Simulation summary

We ran r²SCAN+D3(BJ) on LiCdCl3 (space group C2/m) and found that its volume is 24 Å³/atom.

When PbRu2S6 (space group P-31m) (at 4 GPa) is calculated with r²SCAN+SOC, the volume is 18 Å³/atom.

We ran DFT-PBEsol on Rh6CoCuGa8 (space group I4/mmm) and found that its volume is 13 Å³/atom.

We ran MACE-MPA-0 (machine-learned potential) on Ti2PdAuGa4 (space group Amm2) (remark: doubtful: it relaxed to a cell whose proportions differ from the given one's by over 8%) and found that its volume is 16 Å³/atom.

When Ta4Os2NiPdSn4 (space group I-4) (+1.5% biaxial strain in the (001) plane) is calculated with PET-OMat-S+D3(BJ) (machine-learned potential), the volume is 20 Å³/atom.

When RbCdCO3F (space group P-6m2) is calculated with r²SCAN+D4, the volume is 15 Å³/atom. Measurements on RbCdCO3F (P-6c2) find a volume of 15.23 Å³/atom (293 K, diffraction).

When Ba2AgCd4Al3 (space group P-4m2) is calculated with HSEsol, the volume is 25 Å³/atom.

When Ta5Sb (space group Cmmm) (at 0.5 GPa) is calculated with DFT-PBEsol, the volume is 18 Å³/atom.

When Hf8Co3Cu (space group C222) is calculated with DFT-r2SCAN, the volume is 18 Å³/atom.

When BiGaSeO6 (space group P312) is calculated with DFT-HSE06, the volume is 12 Å³/atom.

When Sc2Ti3N4 (space group P-3m1) (+1% biaxial strain in the (0001) plane) is calculated with DFT-PBEsol, the volume is 11 Å³/atom.

We ran DFT-PBEsol on Pd7Sn3 (space group C2/m) (+1% biaxial strain in the (001) plane) and found that its volume is 16 Å³/atom.

We ran DFT-PBEsol on neptunium diarsenide (NpAs2) (space group P4/nmm) and found that its volume is 20 Å³/atom. In experiments on it, the volume is 20.95 Å³/atom (diffraction).

When Hf2W2N3 (space group Imm2) (-1% biaxial strain in the (010) plane) is calculated with DFT-PBEsol, the volume is 12 Å³/atom.

We ran DFT-PBEsol on YNi2C2 (space group Fddd) and found that its volume is 11 Å³/atom.

When trilayer nickelate La438 is calculated with DFT-PBEsol, the volume is 13 Å³/atom. When La4Ni3O8 (I4/mmm) is measured, the volume is 13.72 Å³/atom (diffraction).